DFT results

DFT-HSE06 gives Nb3V in Cmcm a calculated E_gap of 0.00 eV.
vdW-DF predicts that Hf3Nb5Ru4 in I4/mmm has a density of states N(E) averaged over approximately E_F ± 0.4 eV of 0.830 states/eV per atom.
DFT-PBEsol predicts that Cu2In in P4/nmm has a density of states N(E) averaged over approximately E_F ± 0.2 eV of 0.373 states/eV per atom, a Drude plasma energy ħω_p averaged over directions of 9.286 eV, a ħω_p,ab of 9.539 eV, a Drude plasma frequency for light polarized along c of 8.760 eV, a ρ_0λ averaged over transport directions of 6.902 10⁻¹⁶ Ω m² and a bulk resistivity × MFP, basal plane of 6.522 10⁻¹⁶ Ω m².
rSCAN predicts that BaPt3Ag2 in P6/mmm (remark: doubtful: it includes the strain energy of another functional's geometry) has an E_f of -0.44 eV atom⁻¹.
PET-OMat-S (machine-learned potential) gives NiSi4Zr in R-3m an average volume per atom of 15.9 Å³ per atom.
SevenNet-0 (machine-learned potential) gives AuCu3Mg2 in R-3m (remark: without LO-TO splitting) a highest phonon wavenumber at q = 0 (without LO–TO splitting) of 296 cm-1.
DFT (LDA) gives InMnNO in Pmc21 (constrained to the MgInNO lattice) a magnetic moment per atom of 1.21 μB/atom.
DFT-PBEsol gives CaZnSi in P4/nmm (remark: without LO-TO splitting) a highest phonon wavenumber at q = 0 (without LO–TO splitting) of 267 cm-1.
DFT-r2SCAN gives HfPd in Pmma a density of states N(E) averaged over approximately E_F ± 0.2 eV of 0.737 states/eV per atom and a mean magnitude of the group velocity on the Fermi surface of 4.188 10⁵ m/s.
PET-OMat-S (machine-learned potential) predicts that Cu4PbSnTe6 in Cm has an E_f of -0.13 eV atom⁻¹.
DFT-HSE06 predicts that HgBeZn2S4 in R3m has a calculated E_gap of 2.03 eV.
DFT-PBEsol predicts that ThCr2Si2-type Co2LaP2 in I4/mmm (P = 6 GPa) has a magnetic moment per atom of 0.17 μB/atom. In the lab, Co2LaP2 (I4/mmm) shows a net moment of 0.184 μB/atom (at 2 K, from Arrott plots of the magnetisation, on a single crystal).
DFT-r2SCAN predicts that ScInAl2N4 in P-4m2 has a lowest optical phonon frequency at Γ (imaginary shown as negative) of 119.6 cm-1, a κ_l,avg (300 K) of 65.89 W/mK, a lattice thermal conductivity perpendicular to the c axis at 300 K of 85.01 W/mK, a lattice thermal conductivity in the c direction at 300 K of 27.64 W/mK and a lattice thermal conductivity (κ_xx + κ_yy + κ_zz)/3 at 300 K with one isotope per element of 66.13 W/mK.
rVV10 predicts that HfRuNiSi2 in I-4m2 has an average volume per atom of 14.7 Å³ per atom.
rVV10 predicts that AtTe in P-1 (remark: doubtful: this method may have relaxed the cell to another structure than the given one) has a lowest optical phonon frequency at Γ (imaginary shown as negative) of 12.95 cm-1.
DFT-r2SCAN gives chalcopyrite CuGaSe2 an E_f of -0.58 eV atom⁻¹. In the lab, it shows a formation enthalpy of -316.6 kJ/mol.
PET-MAD-S 1.6+D3(BJ) (machine-learned potential) predicts that BInN2 in P-4m2 (remark: without LO-TO splitting) has a highest phonon wavenumber at q = 0 (without LO–TO splitting) of 913 cm-1.
DFT-HSE06 gives Ag2Cl6MgSn in R3 a Debye temperature (elastic) of 177.4 K.
MACE-MPA-0 (machine-learned potential) predicts that AgCaPdY in F-43m (remark: without LO-TO splitting) has a highest phonon wavenumber at q = 0 (without LO–TO splitting) of 166 cm-1.
DFT-r2SCAN predicts that Cu2In2NiPdZr2 in P-4m2 has a ρ_ph(300 K) in the ab plane of 29.29 μΩ cm, a c-axis ρ_e-ph at 300 K of 32.38 μΩ cm, an electron-phonon interaction constant lambda of 0.305 and an electron mean free path λ (300 K) of 6.750 nm.
DFT-HSE06 gives hexagonal ZrO in P-62m (-0.8% uniaxial strain along [1-100]) an average volume per atom of 12.6 Å³ per atom. Experimentally, unstrained ZrO (Fm-3m) has a volume of 12.33 Å³/atom (diffraction).
r²SCAN+SOC predicts that AuTa4 in Fmmm has a density of states N(E) averaged over approximately E_F ± 0.4 eV of 0.908 states/eV per atom.
vdW-DF3-opt2 predicts that HfSn2Te6 in P-3m1 (remark: without LO-TO splitting) has a highest phonon wavenumber at q = 0 (without LO–TO splitting) of 168 cm-1.
DFT-PBEsol gives MoTi2 in I4/mmm (remark: without LO-TO splitting) a highest phonon wavenumber at q = 0 (without LO–TO splitting) of 276 cm-1.